* delafossite CoPdO2: HSE06 hybrid DFT DOS near EF (about ±0.2 eV) 0.073 states/eV per atom
* InCsO2 (R-3m): r2SCAN+rVV10 computed direct band gap 2.715 eV
* GaInOSe2 (Cc): optB88-vdW computed direct band gap 1.325 eV
* MgAg2GeSe4 (I-4), +0.8% uniaxial strain along [100]: DFT (PBEsol) wavenumber of the lowest-lying optical phonon at the Brillouin zone centre (negative if imaginary) 18.65 1/cm
* Bi2S3 (R-3c): DFT (PBEsol) (remark: without LO-TO splitting) highest optical phonon frequency at Γ 284 1/cm
* Al2AgTa (P4/mmm): PET-OMat-S (machine-learned potential) (remark: without LO-TO splitting) highest optical phonon frequency at Γ 307 1/cm
* cubic perovskite SrGeO3, at a pressure of 10 GPa: AFQMC K0 247 GPa [observed: SrGeO3 (Pm-3m): bulk modulus 203 GPa (powder, synchrotron X-ray diffraction at 22-55 GPa)]
* Sn5Se6 (C2/m): HSE06 hybrid DFT formation energy per atom -0.36 eV/atom
* CaPbF6 (R-3): r2SCAN meta-GGA (remark: doubtful: two programs disagree under PBEsol) lattice parameter a 5.521 Å, cell length c 15.37 Å
* AgPt7 (Fm-3m): AM05 formation energy per atom 0.00 eV/atom
* NiRuY2 (P4/mmm): PBEsol+DMFT largest long-lived d-shell local moment in the paramagnetic state 0.061 Bohr magnetons, largest instantaneous d-electron local moment 1.447 Bohr magnetons, mass enhancement m*/m 1.181
* AlIrTa (I4mm): rev-vdW-DF2 V/N 15.3 A^3/atom
* AlAgCsF6 (C2): r2SCAN meta-GGA (remark: without LO-TO splitting) highest optical phonon frequency at Γ 616 1/cm
* TaTi2AlB (P4/mmm): HSE06 hybrid DFT formation energy per atom -0.39 eV/atom
* TiB (Cmcm): MS-B86bl V/N 10.7 A^3/atom [observed: TiB (Pnma): volume 10.67 Å³/atom (diffraction)]
* YLa3S6 (P3m1): r2SCAN meta-GGA reciprocal of the direction-averaged inverse hole effective mass 0.531 m_e
* TaSr2NO3 (Cmcm), -3.6% (010) biaxial strain: r2SCAN meta-GGA mean in-plane normal stress in the tension-positive convention -11.10 GPa
* CuAuCa2 (Fm-3m): DFT (PBEsol) V/N 22.1 A^3/atom
* PtNO2F6 (Cmmm), at a pressure of 3 GPa: rVV10 DOS near EF (about ±0.2 eV) 0.638 states/eV per atom, near-EF spin polarization -73.06 %, largest single-site spin moment (m_max) 0.397 Bohr magnetons
* SrBaRb2I6 (R3): r2SCAN meta-GGA static dielectric constant κ 5.8
* CdCu2SiSSe3 (Cm), ε_[100] = +1.6%, uniaxial: DFT (PBEsol) E(ε) − E(0) 1.231 meV per atom, σ (uniaxial, tension positive) 1.177 GPa
* AlWTi2 (P4/mmm): PET-OMAD-S (machine-learned potential) V/N 15.8 A^3/atom
* InLaLi2O4 (I-42m): MACE-MPA-0 (machine-learned potential) V/N 12.9 A^3/atom
* Cd2OS (P3m1): PBEsol+D3(BJ) V/N 19.5 A^3/atom
* PtMnBr6 (R-3): PET-OMat-S (machine-learned potential) (remark: not the ground state) V/N 27.4 A^3/atom
* HfCs2Cl4Br2 (C2/m), +3% (100) biaxial strain: M11 computed direct band gap 10.24 eV
* Mg4SSe3 (Pm-3m), ε_[110] = -1.6%, uniaxial: DFT-LDA computed direct band gap 1.705 eV
* Pb3Ge4 (R-3m): BEEF-vdW DOS near EF (about ±0.4 eV) 0.186 states/eV per atom
* Zr2Si2TeSe (P4mm), +2% (110) biaxial strain: r2SCAN meta-GGA wavenumber of the lowest-lying optical phonon at the Brillouin zone centre (negative if imaginary) 77.70 1/cm
* PtSnS2Se2 (P-6m2): optB86b-vdW wavenumber of the lowest-lying optical phonon at the Brillouin zone centre (negative if imaginary) 22.27 1/cm
* InAuTi (P6_3/mmc): HSE06 hybrid DFT DOS near EF (about ±0.2 eV) 0.571 states/eV per atom, GH 47.82 GPa, E_VRH 127.5 GPa, elastic modulus C11 220.0 GPa, elastic modulus C12 122.1 GPa, elastic modulus C13 65.01 GPa
* CaSrO4 (C2), -1.5% (001) biaxial strain: PBE0 computed band-gap energy 5.77 eV